Calculated properties

[HSE06+D3(BJ)] C4H12F4O2Se2Sn2 (P-1), at a pressure of 4 GPa: theoretical electronic band gap = 4.54 eV
[HSE06+D3] dithiobiurea (C2H6N4S2) (P21/c): theoretical electronic band gap = 2.73 eV
[r2SCAN] Cs2SiAsP (Ima2): theoretical electronic band gap = 1.51 eV
[rMS-RPBEl] MgGeH6 (R-3): theoretical electronic band gap = 0.63 eV
[HSE12s+SOC] NaLiPb2S3 (Cm): theoretical electronic band gap = 1.52 eV
[HSE06] GaAlSe2 (I4/mcm), +0.5% (001) biaxial strain: theoretical electronic band gap = 0.62 eV
[HLE17] SbAs3Se6 (P21/m), ε_[100] = -1.6%, uniaxial: theoretical electronic band gap = 0.78 eV
[PBEsol+DMFT] Sc6RuSe2 (P-62m), at a pressure of 6 GPa: theoretical electronic band gap = 0.00 eV
[HISS] MoP2 (Cmc21), at 9 GPa: theoretical electronic band gap = 0.00 eV [experiment: MoP2 (orthorhombic Cmc21) at ambient pressure: band gap 0 eV (metallic, no gap)]
[HSE06] neptunium(III) iodide (NpI3) (P63/m) (remark: not the ground state): theoretical electronic band gap = 2.89 eV
[HSE03] BaSrCrSnO6 (F-43m), +3% (001) biaxial strain: theoretical electronic band gap = 0.00 eV
[AM05] Pt4NiAg (P4/mmm), spin polarisation off: theoretical electronic band gap = 0.00 eV
[DD-r²SCANH] C22H18O2 (P-1), at a pressure of 1 GPa: theoretical electronic band gap = 4.32 eV
[PBE0@PBE] In3GaSe4 (P3m1): theoretical electronic band gap = 1.68 eV
[HSE06] Ba2Au4Sn2SeS5Te2 (P1): theoretical electronic band gap = 1.43 eV
[HSE06] Pb2MgSe3 (Immm): theoretical electronic band gap = 1.06 eV
[HSE06] CuZn2P2O8 (P-1), -2.4% (100) biaxial strain: theoretical electronic band gap = 3.79 eV
[HSE06] NaAuTe2 (C2/m), +2% (001) biaxial strain: theoretical electronic band gap = 0.00 eV
[GFN1-xTB (tight binding)] TaMo3S8 (Imm2), at a pressure of 3 GPa: theoretical electronic band gap = 0.00 eV
[rev-vdW-DF2] gold monosulfide (AuS) (C2/m): theoretical electronic band gap = 0.32 eV
[evGW@r²SCAN] hexagonal strontium nickelate, at a pressure of 9 GPa: theoretical electronic band gap = 3.94 eV
[r2SCAN] MgCu2SiSSe3 (Cm), +0.8% (001) biaxial strain: theoretical electronic band gap = 1.44 eV
[BEEF-vdW] SiGeSb2Se6 (R-3), ordering with R-3 symmetry, 0% of pairs unlike: theoretical electronic band gap = 0.68 eV
[r²SCAN+D4] ε-tellurium(IV) iodide, -2.4% (001) biaxial strain: theoretical electronic band gap = 1.97 eV
[OFR2] Zr4BN3 (Pm-3m), at a pressure of 6 GPa: theoretical electronic band gap = 0.00 eV
[optB88-vdW+U+SOC] cubic lanthanum iron oxide: theoretical electronic band gap = 0.89 eV
[HSE06+D3(BJ)] CdI2-type hafnium(IV) telluride: theoretical electronic band gap = 0.00 eV
[B3LYP] Al4CN2Se (I-42m): theoretical electronic band gap = 1.99 eV
[PBEsol] MgCuAgZn6 (Cm), -0.75% (010) biaxial strain: theoretical electronic band gap = 0.00 eV
[vdW-DF] scandium trichloride (ScCl3) (Pmmn), keeping the YCl3 lattice: theoretical electronic band gap = 2.59 eV
[HSE06] cubic perovskite strontium tin oxide, +3% (111) biaxial strain (remark: doubtful: two programs disagree under PBEsol): theoretical electronic band gap = 2.52 eV [experiment: unstrained SrSnO3 (Pnma): band gap 3.9 eV (powder, 295 K, UV-Vis-NIR reflectance)]
[optB86b-vdW] RhCu2Al4 (Cmmm), +2% biaxial strain in the (001) plane, other dimensions held: theoretical electronic band gap = 0.00 eV